Calculated properties

When rhombohedral In1 O3 Sc1 (R3̄) (+1% (0001) biaxial strain, out-of-plane dimension fixed) is calculated with DFT-HSE06, the calculated smallest valence-to-conduction band gap at the same k-point is 4.450 eV.
When demicheleite-(Br) (BiSBr) (Pnma) is calculated with HSE06@PBE, the calculated smallest valence-to-conduction band gap at the same k-point is 2.762 eV. When BiSBr (Pnma) is measured, the smallest direct gap is 2.25 eV (nanostructure, optical absorption).
We ran HSE06@PBE on trigonal S (P3₁21) (+2.4% isotropic strain within the (112̄0) plane) and found that its calculated smallest valence-to-conduction band gap at the same k-point is 2.751 eV.
We ran PBE+D3(BJ) on HfZrSe4 (C2/m) (+1% biaxial strain in the (100) plane) and found that its calculated smallest valence-to-conduction band gap at the same k-point is 0.166 eV.
We ran DFT-HSE06 on a sheet of WMoO6 and found that its calculated smallest valence-to-conduction band gap at the same k-point is 3.498 eV.
When ScB5N6 (P-62m) is calculated with rSCAN, the calculated smallest valence-to-conduction band gap at the same k-point is 2.814 eV.
We ran HSEsol on Sc2SnSiO7 (Cm) and found that its calculated smallest valence-to-conduction band gap at the same k-point is 5.798 eV.
When BaMgF4 (P4/mmm) is calculated with HSE06@PBE, the calculated smallest valence-to-conduction band gap at the same k-point is 7.449 eV. When BaMgF4 (Cmc21) is measured, the optical gap is 9.5 eV (absorption onset from transmission and excitation spectra).